First-principles data

[HSE06] Sr₄(CN₂)N₂ (#62): optical dielectric constant = 4.49, refractive index = 2.12, birefringence Δn = 0.091, optical reflectivity at photon energies below Eg = 0.129, electronic polarizability = 21.7 Å³ per formula unit
[r²SCAN] Ag2MgTiS4 (I-4): optical dielectric constant = 6.58, phonon contribution to the static permittivity = 3.10, refractive index = 2.57, birefringence Δn = 0.096, optical reflectivity at photon energies below Eg = 0.193, electronic polarizability = 28.2 Å³ per formula unit
[r²SCAN+U and HSE06] CsFePO4·6H2O (Imm2) (remark: has imaginary modes): optical dielectric constant = 2.27, refractive index = 1.51, birefringence Δn = 0.003, optical reflectivity at photon energies below Eg = 0.041, electronic polarizability = 18.0 Å³ per formula unit, max. polar LO freq. = 3339 cm-1
[HSE06] KCe(SO₄)₂·H₂O (#14): optical dielectric constant = 2.49, refractive index = 1.58, birefringence Δn = 0.053, optical reflectivity at photon energies below Eg = 0.050, electronic polarizability = 15.6 Å³ per formula unit; vs experiment: refractive index = 1.606 (single crystal, at 591 nm, greatest principal value, 298 K)
[r²SCAN] MgCdGe₂P₄ (#82): optical dielectric constant = 9.50, phonon contribution to the static permittivity = 2.27, refractive index = 3.08, birefringence Δn = 0.043, optical reflectivity at photon energies below Eg = 0.260, electronic polarizability = 31.4 Å³ per formula unit
[HSE06] SrV(AsO₄)₂ (#12): optical dielectric constant = 3.51, refractive index = 1.87, birefringence Δn = 0.116, optical reflectivity at photon energies below Eg = 0.092, electronic polarizability = 17.7 Å³ per formula unit
[r²SCAN] Ba₂PtSnO₆ (#166) (remark: has imaginary modes): optical dielectric constant = 5.15, refractive index = 2.27, birefringence Δn = 0.188, optical reflectivity at photon energies below Eg = 0.151, electronic polarizability = 20.2 Å³ per formula unit, max. polar LO freq. = 782 cm-1
[HSE06] C₁₃H₁₄Cl₂CoN₂ (#44): optical dielectric constant = 3.04, refractive index = 1.74, birefringence Δn = 0.168, optical reflectivity at photon energies below Eg = 0.073, electronic polarizability = 30.1 Å³ per formula unit
[r²SCAN+U and HSE06] Ca₃Cr₂O₈ (#5): optical dielectric constant = 3.82, phonon contribution to the static permittivity = 18.5, refractive index = 1.96, birefringence Δn = 0.026, optical reflectivity at photon energies below Eg = 0.104, electronic polarizability = 18.8 Å³ per formula unit
[HSE06] SrSi2O5 (Cmce): optical dielectric constant = 3.13, refractive index = 1.77, birefringence Δn = 0.045, optical reflectivity at photon energies below Eg = 0.077, electronic polarizability = 8.13 Å³ per formula unit
[r²SCAN and r²SCAN+rVV10] K₂AgTaS₄ (#70) (remark: has imaginary modes): optical dielectric constant = 4.03, refractive index = 2.01, birefringence Δn = 0.275, optical reflectivity at photon energies below Eg = 0.112, electronic polarizability = 25.9 Å³ per formula unit, max. polar LO freq. = 428 cm-1
[HSE06] HfPtSn (#216): optical dielectric constant = 14.0, refractive index = 3.75, birefringence Δn = 0.000, optical reflectivity at photon energies below Eg = 0.335, electronic polarizability = 12.4 Å³ per formula unit
[HSE06] Ba₂AuAs (#225): optical dielectric constant = 15.2, refractive index = 3.89, birefringence Δn = 0.000, optical reflectivity at photon energies below Eg = 0.350, electronic polarizability = 24.4 Å³ per formula unit
[r²SCAN and r²SCAN+rVV10] W₂MoS₆ (#156): optical dielectric constant = 10.5, phonon contribution to the static permittivity = 0.04, refractive index = 3.24, birefringence Δn = 1.439, optical reflectivity at photon energies below Eg = 0.279, electronic polarizability = 30.5 Å³ per formula unit
[r²SCAN+U and HSE06] NiSiF₆ (#148): optical dielectric constant = 2.10, phonon contribution to the static permittivity = 2.53, refractive index = 1.45, birefringence Δn = 0.007, optical reflectivity at photon energies below Eg = 0.034, electronic polarizability = 5.54 Å³ per formula unit
[HSE06] Sr₃MgPdO₆ (#167): optical dielectric constant = 4.17, refractive index = 2.04, birefringence Δn = 0.068, optical reflectivity at photon energies below Eg = 0.117, electronic polarizability = 18.1 Å³ per formula unit
[r²SCAN+rVV10 and PBEsol+U] RbMnSb (#129): optical dielectric constant = 8.21, phonon contribution to the static permittivity = 2.79, refractive index = 2.87, birefringence Δn = 0.545, optical reflectivity at photon energies below Eg = 0.233, electronic polarizability = 15.7 Å³ per formula unit
[r²SCAN and r²SCAN+rVV10] Ba₂MgAl₂As₄ (#12): optical dielectric constant = 9.52, phonon contribution to the static permittivity = 10.6, refractive index = 3.09, birefringence Δn = 0.086, optical reflectivity at photon energies below Eg = 0.261, electronic polarizability = 40.3 Å³ per formula unit
[HSE06] half-Heusler TiIrSb (F-43m): optical dielectric constant = 14.7, refractive index = 3.84, birefringence Δn = 0.000, optical reflectivity at photon energies below Eg = 0.344, electronic polarizability = 11.3 Å³ per formula unit
[r²SCAN and HSE06] TaNb(PO₄)₃ (#161) (remark: has imaginary modes): optical dielectric constant = 3.07, refractive index = 1.75, birefringence Δn = 0.019, optical reflectivity at photon energies below Eg = 0.075, electronic polarizability = 23.9 Å³ per formula unit, max. polar LO freq. = 1240 cm-1
[r²SCAN] Sr2CaTi3O9 (P4/mmm) (remark: has imaginary modes): optical dielectric constant = 5.62, refractive index = 2.37, birefringence Δn = 0.002, optical reflectivity at photon energies below Eg = 0.165, electronic polarizability = 25.5 Å³ per formula unit, max. polar LO freq. = 849 cm-1
[HSE06] CuInAl₄Se₈ (#5): optical dielectric constant = 5.92, refractive index = 2.43, birefringence Δn = 0.014, optical reflectivity at photon energies below Eg = 0.174, electronic polarizability = 51.4 Å³ per formula unit
[HSE06] K3WO(SH)S3 (Pmn21): optical dielectric constant = 3.30, refractive index = 1.82, birefringence Δn = 0.106, optical reflectivity at photon energies below Eg = 0.084, electronic polarizability = 25.1 Å³ per formula unit
[HSE06] rock-salt ScN (Fm-3m): optical dielectric constant = 8.46, refractive index = 2.91, birefringence Δn = 0.000, optical reflectivity at photon energies below Eg = 0.238, electronic polarizability = 3.87 Å³ per formula unit; vs experiment: refractive index = 2.46; ScN (Fm-3m): electronic permittivity = 8.3 (film, spectroscopic ellipsometry)